First-principles data

At the mTASK level, Cd2CoSn in P6_3/mmc shows a mean density of states in a window of roughly ±0.2 eV centred on EF of 0.320 states/eV per atom.
At the PBEsol level, Cs2KBr3 in P-3m1 shows a frequency of the lowest Γ-point optical mode (negative values denote imaginary frequencies) of 38.75 cm⁻¹, an average electronic part of the relative permittivity of 2.661, an orientationally averaged refractive index in the long-wavelength limit of 1.631 and a Δn (ne − no) of 0.008.
In the lab, SiC (3C (zinc blende), F-43m) shows a highest zone-centre phonon of 797.5 cm⁻¹ (292 K, FTIR reflectance). According to PBEsol, SiC in Pnnm (remark: without LO-TO splitting) has a highest optical phonon frequency at Γ of 944 cm⁻¹.
According to r2SCAN, Ge2Sn3 in R3m ((0001) in-plane biaxial strain of +3%) has an elastic strain energy of 18.27 meV per atom and a ⟨σ∥⟩ (tension positive) of 3.086 GPa.
According to r2SCAN, Sr4SSe3 in R-3m (remark: without LO-TO splitting) has a highest optical phonon frequency at Γ of 241 cm⁻¹.
According to r2SCAN+D3(BJ)-ATM, LaPtI in P-3m1 has a computed VBM–CBM gap of 1.25 eV.
According to PBEsol, ZnZr3 in Pmmn has a mean density of states in a window of roughly ±0.2 eV centred on EF of 0.962 states/eV per atom.
According to r2SCAN, LuScO2S in P4mm (lattice fixed to that of LaScO2S) has a static relative permittivity of 40.3.
At the HSE06 level, Hf2ZrGa3 in Cmmm ((001) in-plane biaxial strain of +0.75%) (remark: without LO-TO splitting) shows a highest optical phonon frequency at Γ of 218 cm⁻¹.
In experiments on unstrained CdS (P63mc), the electron mobility is 0.03 m²/(V s) (300 K, drift mobility, intrinsic). In experiments on unstrained CdS (wurtzite, P63mc), the hole mobility is 50 cm²/(V s) (300 K). At the PBEsol on HSE06 bands + spin-orbit coupling level, hexagonal CdS (+1% uniaxial strain parallel to [0001]) shows an electron mobility (directional average, 300 K) of 390.3 cm² V⁻¹ s⁻¹, a longitudinal electron mobility (parallel to stress, 300 K) of 393.5 cm² V⁻¹ s⁻¹, a mean transverse electron mobility (⊥ to the loading axis, 300 K) of 388.6 cm² V⁻¹ s⁻¹, a hole mobility at 300 K averaged over x, y and z of 24.47 cm² V⁻¹ s⁻¹, a hole mobility along the stress direction at 300 K of 18.64 cm² V⁻¹ s⁻¹ and a 300 K mobility of holes averaged over directions perpendicular to the stress of 27.38 cm² V⁻¹ s⁻¹.
At the PBEsol level, AlNbO4 in F-43m shows a Voigt–Reuss–Hill shear modulus of 20.38 GPa, a Hill-averaged Young's modulus of 57.12 GPa, an elastic constant C11 of 113.6 GPa, an elastic constant C12 of 87.54 GPa and an elastic constant C44 of 27.54 GPa.
At the optB88-vdW level, HfInSeS in R3m shows a formation energy from the elements of -1.21 eV per atom.
According to PET-OMat-S (machine-learned potential), Ge3Si11 in R3m (+2.4% uniaxial strain along [1-100]) has a mean atomic volume of 21.3 Å3/atom.
According to PBEsol, Cd8S6TeSe in Pm (on the lattice of Hg8S6TeSe) has a frequency of the lowest Γ-point optical mode (negative values denote imaginary frequencies) of 37.34 cm⁻¹.
According to HISS, RbH2I in Pmmn has a computed Eg (direct) of 5.658 eV.
According to r2SCAN, RaPbSeO6 in P312 has a calculated density of 6.911 g/cc, an average nearest-neighbor distance of 1.964 Å, a lattice constant a of 5.360 Å, a unit-cell parameter c of 5.873 Å and a mean distance between the selenium site and the 6 closest atoms of 1.819 Å.